Simulation summary

Task: estimate the DFT (PBEsol) result for ordered Nb0.5Ta0.5C (space group P4/mmm).
Answer: min. optical phonon freq. at Γ (imag. as negative) 183.7 cm⁻¹

Task: estimate the GW (G0W0@PBE) result for CaHfO2S (space group P4/mmm).
Answer: computed band-gap energy 3.58 eV

Task: estimate the MACE-MPA-0 (machine-learned potential) result for the barium mercury oxide Ba2HgO3 (space group C2/c).
Answer: min. optical phonon freq. at Γ (imag. as negative) 21.87 cm⁻¹

Q: What does r2SCAN meta-GGA give for In2Ga2Sb3F3 (space group R3) (remark: doubtful: it includes the strain energy of another functional's geometry)?
A: The formation energy per atom is -0.90 eV per atom.

Task: estimate the DFT-LDA result for a sheet of Cd2SnGeS4 (on the lattice of Pb2SnGeS4).
Answer: nearest-neighbor distance averaged over all atoms 2.530 Å, geometric thickness (center to center of the outermost atoms) 7.962 Å and average distance from the Cd site to its 5 nearest neighbors 2.785 Å

Task: estimate the DFT-LDA result for WC-type MoN (space group P-6m2).
Answer: mean atomic volume 9.8 Å^3/atom
In experiments on MoN (P63mc), the volume is 10.01 Å³/atom (diffraction).

Task: estimate the DFT (PBE) result for the strontium zirconium titanium oxide Sr2ZrTiO6 (space group P4mm).
Answer: min. optical phonon freq. at Γ (imag. as negative) -68.43 cm⁻¹, mean high-frequency relative permittivity 4.924, long-wavelength refractive index n_∞ averaged over polarisation directions 2.219 and Δn (n_e − n_o) -0.092

Q: What does DFT-LDA give for Sn3S4Se2 (space group P-3m1) (P-3m1 atomic arrangement with 17% mixed pairs)?
A: The formation energy per atom is -0.44 eV per atom.

Q: What does optB88-vdW give for the zirconium tantalum carbide ZrTa7C8 (space group P2/m) (under 2.5 GPa pressure)?
A: The density of states within about 0.4 eV of the Fermi energy is 0.315 states/eV per atom.

Q: What does PW91 give for Pb2Sn4SSe5 (space group Cm) (remark: doubtful: it includes the strain energy of another functional's geometry)?
A: The formation energy per atom is -0.53 eV per atom.

Q: What does PET-OMat-S (machine-learned potential) give for MgAlPO5 (space group P21/c) (+1.12% shear strain between [010] and [001]) (remark: without LO-TO splitting)?
A: The highest optical phonon frequency at Γ is 1140 cm⁻¹.

Task: estimate the DFT (PBEsol) result for an ultrathin sheet of In3GaSe3S (+1.2% equibiaxial in-plane strain) (remark: doubtful).
Answer: E_vac − E_CBM 4.64 eV